First-principles data

At the PBEsol level, Cs2Ba3(P2O7)2 (space group P212121) shows a unit-cell parameter a of 8.949 Å, a cell length b of 9.623 Å and a unit cell dimension c of 18.680 Å. Experiment gives it a = 9.017, b = 9.606, c = 18.689 Å (296 K, diffraction, on the paper's own axes).
According to SCAN, CsCdInTe3 (space group C2/c, no. 15) has a unit-cell parameter a of 12.668 Å, a cell length b of 12.675 Å, a unit cell dimension c of 24.652 Å and a lattice angle β of 97.45 °.
At the HSEsol level, FeGa3 (space group P42/mnm) shows a unit-cell parameter a of 6.130 Å and a unit cell dimension c of 6.394 Å. Measurements on it find a = 6.265, c = 6.557 Å (powder X-ray diffraction with Si internal standard).
According to r²SCAN+rVV10, otavite (CdCO3) (space group R-3c, no. 167) has a unit-cell parameter a of 4.936 Å and a unit cell dimension c of 16.110 Å. Experimentally, it has a = 4.92, c = 16.296 Å (X-ray powder diffraction).
At the r²SCAN+rVV10 level, diaspore (AlO(OH)) (space group Pnma) shows a unit-cell parameter a of 9.398 Å, a cell length b of 2.837 Å and a unit cell dimension c of 4.379 Å. Experimentally, AlO(OH) (Pnma) has a = 9.425 Å (Pbnm b is Pnma a, on the paper's own axes).
According to HSEsol, α-Na2MoO4 has a unit-cell parameter a of 9.027 Å. Experiment gives it a = 9.12 Å (spinel).
At the vdW-DF2 level, Co2Al5 (space group P63/mmc, no. 194) shows a unit-cell parameter a of 7.782 Å and a unit cell dimension c of 7.693 Å. In the lab, it shows a = 7.656, c = 7.593 Å (D8_11).
According to r²SCAN, rock-salt BaO has a unit-cell parameter a of 5.545 Å. Experiment gives BaO (Fm-3m) a = 5.52 Å (sodium chloride structure, 298 K).
According to r²SCAN0, orthorhombic SrZrO3 (space group Pnma, no. 62) has a unit-cell parameter a of 5.809 Å, a cell length b of 8.171 Å and a unit cell dimension c of 5.768 Å. Experiment gives it a = 4.101 Å (perovskite, on the paper's own axes).
According to LAK, CaI2 (space group P-3m1, no. 164) has a unit-cell parameter a of 4.548 Å and a unit cell dimension c of 7.064 Å. Experiment gives CaI2 (P-3m1) a = 4.48, c = 6.96 Å (diffraction).
At the PBE level, CrBr3 (space group R-3) shows a unit-cell parameter a of 6.441 Å and a unit cell dimension c of 21.339 Å. As measured, CrBr3 (R-3) has a = 6.308, c = 18.35 Å (hexagonal axes).
At the r²SCAN+D3 level, galenobismutite (PbBi2S4) shows a unit-cell parameter a of 11.876 Å, a cell length b of 4.054 Å and a unit cell dimension c of 14.559 Å. In the lab, it shows a = 11.742, b = 4.081, c = 14.522 Å (diffraction, on the paper's own axes).
At the BEEF-vdW level, hcp Zn shows a unit-cell parameter a of 2.646 Å and a unit cell dimension c of 5.292 Å. Experimentally, Zn (P63/mmc) has a = 2.665, c = 4.947 Å (293 K).
According to r²SCAN+D4, rutile-type NiF2 has a unit-cell parameter a of 4.636 Å and a unit cell dimension c of 3.057 Å. When it is measured, a = 4.65, c = 3.08 Å (rutile).
At the RPBE level, NaAsS2 (space group P21/c, no. 14) (remark: it relaxed far from the starting structure) shows a unit-cell parameter a of 6.246 Å, a cell length b of 12.157 Å, a unit cell dimension c of 5.792 Å and a lattice angle β of 87.26 °.
At the PBE0 level, RbPb2Cl5 (space group P21/c, no. 14) shows a unit-cell parameter a of 9.037 Å, a cell length b of 8.216 Å, a unit cell dimension c of 12.722 Å and a lattice angle β of 90.41 °.
At the r²SCAN level, CuSe3Br (space group Pmna, no. 53) shows a unit-cell parameter a of 14.393 Å, a cell length b of 4.873 Å and a unit cell dimension c of 7.541 Å. Measurements on it find a = 14.363, b = 4.488, c = 7.696 Å (diffraction, on the paper's own axes).
At the revTPSS level, AgAsSe2 (space group R-3m, no. 166) shows a unit-cell parameter a of 3.880 Å and a unit cell dimension c of 19.348 Å. Measurements on it find a = 3.915, c = 20.376 Å (diffraction).
According to r²SCAN+rVV10, MnBr2 (space group P-3m1) has a unit-cell parameter a of 3.831 Å and a unit cell dimension c of 6.246 Å. In the lab, it shows a = 3.869 Å (CdI2 type).
According to PBEsol, tetragonal CsAuI3 perovskite (space group I4/mmm, no. 139) has a unit-cell parameter a of 8.148 Å and a unit cell dimension c of 11.921 Å. When CsAuI3 (I4/mmm) is measured, a = 8.284, c = 12.092 Å (tetragonal distorted perovskite, powder X-ray diffraction).
According to HSE06, sillenite-type Bi12GeO20 has a unit-cell parameter a of 10.209 Å. In the lab, it shows a = 10.143 Å (cubic, single crystal).
According to r²SCAN+rVV10, RbFeMo2O8 (space group P-3m1, no. 164) has a unit-cell parameter a of 5.681 Å and a unit cell dimension c of 7.297 Å. Measurements on it find a = 5.69, c = 7.48 Å.
According to vdW-DF3-opt2, α-Mg3Bi2 (space group P-3m1, no. 164) has a unit-cell parameter a of 4.672 Å and a unit cell dimension c of 7.417 Å. In the lab, it shows a = 4.67, c = 7.4 Å (anti-La2O3 type (D5_2)).
According to vdW-DF2, AgPd(IO3)3 (space group P-1, no. 2) has a unit-cell parameter a of 7.594 Å, a cell length b of 8.217 Å, a unit cell dimension c of 8.953 Å, an angle between the b and c axes of 63.46 °, a lattice angle β of 76.28 ° and an interaxial angle gamma of 82.26 °.
At the rVV10 level, ErPdBi (space group F-43m, no. 216) shows a unit-cell parameter a of 6.744 Å. Measurements on ErPdBi (F-43m) find a = 6.595 Å (300 K, powder X-ray diffraction).
According to B3LYP, KCu3S2 (space group C2/m, no. 12) (remark: it relaxed far from the starting structure) has a unit-cell parameter a of 15.355 Å, a cell length b of 4.048 Å, a unit cell dimension c of 9.351 Å and a lattice angle β of 121.16 °. Measurements on it find a = 14.773, b = 3.946, c = 8.182 Å (single crystal, X-ray diffraction, on the paper's own axes).
According to AM05, nine-layer rhombohedral BaRuO3 has a unit-cell parameter a of 5.706 Å and a unit cell dimension c of 21.547 Å. In experiments on BaRuO3 (R-3m), a = 5.75, c = 21.6 Å (9R, ceramic).
According to HSEsol, CaGeO3 perovskite (space group Pnma) has a unit-cell parameter a of 5.241 Å, a cell length b of 7.381 Å and a unit cell dimension c of 5.212 Å. In the lab, CaGeO3 (Pnma) shows a = 5.269, b = 7.445, c = 5.261 Å (diffraction, on the paper's own axes).
According to vdW-DF-cx, Tl2Cu2SnS4 (space group Ibam, no. 72) has a unit-cell parameter a of 5.255 Å, a cell length b of 11.279 Å and a unit cell dimension c of 13.408 Å. Experimentally, it has a = 5.379, b = 11.268, c = 13.413 Å (175 K, diffraction, on the paper's own axes).
At the OFR2 level, Ti2AlC MAX phase (space group P63/mmc) shows a unit-cell parameter a of 3.048 Å and a unit cell dimension c of 13.642 Å. In experiments on Ti2AlC (P63/mmc), a = 3.04, c = 13.6 Å (MAX phase).
According to LDA, fluorite-type SrCl2 (space group Fm-3m) has a unit-cell parameter a of 6.801 Å. Measurements on it find a = 6.994 Å (cubic).
According to revPBE+D3, Pb5S2I6 (space group C2/m) has a unit-cell parameter a of 14.177 Å, a cell length b of 4.429 Å, a unit cell dimension c of 14.525 Å and a lattice angle β of 97.81 °. Measurements on it find a = 14.338, b = 4.437, c = 14.552 Å (single crystal, single-crystal X-ray diffraction, on the paper's own axes).